{"formula": "Zr3NiO", "sg": "Cmcm", "case": "+0.75% biaxial strain in the (010) plane", "xc": "DFT-PBEsol", "lowest optical phonon at the zone centre (negative if imaginary) [cm⁻¹]": 89.45}
{"formula": "CdBeSSe", "sg": "P3m1", "xc": "PET-MAD-S 1.6 (machine-learned potential)", "lowest optical phonon at the zone centre (negative if imaginary) [cm⁻¹]": 28.21}
{"formula": "HfAg2Au", "sg": "I4/mmm", "xc": "DFT-r2SCAN", "lowest optical phonon at the zone centre (negative if imaginary) [cm⁻¹]": 98.45}
{"formula": "silver fluoborate", "sg": "Cmcm", "xc": "DFT-PBEsol", "energy of formation [eV per atom]": -2.3}
{"formula": "alpha-divanadium pentoxide", "sg": "Pmmn", "case": "+1.5% shear strain between [010] and [100]", "xc": "MACE-MPA-0 (machine-learned potential)", "remark": "doubtful: it relaxed to a cell whose proportions differ from the given one's by over 8%", "energy relative to the unstrained cell [meV/atom]": 0.388, "shear stress [GPa]": 0.577}
{"formula": "rutile GeO2", "sg": "P42/mnm", "xc": "DFT-PBEsol", "volume [Å³ per atom]": 9, "expt.": "volume = 9.20 Å³/atom (diffraction)"}
{"formula": "HfMoSn2S8", "sg": "C2/m", "case": "-0.75% biaxial strain in the (010) plane", "xc": "DFT-PBEsol", "density of states within about 0.4 eV of the Fermi level [states/eV per atom]": 0.449, "energy relative to the unstrained cell [meV/atom]": 0.641, "mean in-plane stress, positive in tension [GPa]": -0.600}
{"formula": "Cd6TeSe5", "sg": "Cm", "xc": "r2SCAN0", "calculated band gap [eV]": 2.1}